{"compound": "monoclinic VTiCa₂O₆", "space_group": "P2₁/c", "method": "r²SCAN+U", "formation energy per atom [eV/atom]": -3.20}
{"compound": "LiCu3Ga4S8", "space_group": "P-4", "method": "r²SCAN", "mean atomic volume [Å^3/atom]": 18.9}
{"compound": "tetragonal BiLi₃O₄", "space_group": "P4₂/mnm", "method": "r²SCAN", "decomposition energy per O₂ released [eV per molecule]": 1.76, "mass loss as O₂ in the first decomposition step [%]": 5.4}
{"compound": "cubic Li₆SbOF", "space_group": "F4̄3m", "system": "(100) facet", "method": "r²SCAN+rVV10", "surface formation energy [J/m²]": 0.57}
{"compound": "monoclinic CuBa₂BO₅", "space_group": "P2₁", "method": "the learned potential PET-MAD, at its own relaxed structure and not DFT's", "V0 (MLIP-relaxed structure) [Å^3/atom]": 15.41, "MLFF-predicted E_form after MLFF relaxation [eV/atom]": -2.386, "ML-potential decomposition energy (negative if stable, all structures relaxed with the same potential) [meV/atom]": 49}
{"compound": "Zr7N8", "space_group": "Cmcm", "method": "r²SCAN", "mean atomic volume [Å^3/atom]": 12.2}
{"compound": "monoclinic GaInPb₂Te₅", "space_group": "Cm", "method": "r²SCAN+rVV10", "formation energy per atom [eV/atom]": -0.33}
{"compound": "orthorhombic WVO₄", "space_group": "Pbcn", "method": "r²SCAN", "theoretical density [g/cm3]": 7.87, "energy above the convex hull of competing phases [meV/atom]": 37, "cohesive energy Ec [eV/atom]": 6.41, "total density of states (TDOS) at EF [per eV per atom]": 0.32}
{"compound": "orthorhombic AlPO₄", "space_group": "Imm2", "method": "r²SCAN", "theoretical density [g/cm3]": 1.62, "energy above the convex hull of competing phases [meV/atom]": 186, "cohesive energy Ec [eV/atom]": 5.73, "observed": "AlPO4 (berlinite, P3121): density 2.62 g/cm³ (298 K)"}
{"compound": "α-quartz SiO₂", "method": "r²SCAN", "mean atomic volume [Å^3/atom]": 12.6, "observed": "volume 12.58 Å³/atom (diffraction)"}
{"compound": "monoclinic Nb₂SiO₅", "space_group": "C2/m", "method": "r²SCAN+rVV10", "mean atomic volume [Å^3/atom]": 11.2}
{"compound": "Ba3Ni2O5", "space_group": "Cmcm", "method": "r²SCAN+U", "theoretical bandgap [eV]": 1.75}
{"compound": "orthorhombic RhC₂O₅", "space_group": "Pca2₁", "method": "r²SCAN+rVV10", "mean atomic volume [Å^3/atom]": 12.7}
{"compound": "orthorhombic IrLaO₃", "space_group": "Pnma", "method": "HSE", "theoretical minimum direct energy gap [eV]": 2.34, "theoretical density [g/cm3]": 10.01, "energy above the convex hull of competing phases [meV/atom]": 27}
{"compound": "triclinic ZrSe₄", "space_group": "P1̄", "method": "r²SCAN+rVV10", "magnetization M [μ_B/atom]": 0.00}
{"compound": "MgNb2N4", "space_group": "Ima2", "method": "r²SCAN", "mean atomic volume [Å^3/atom]": 12.4}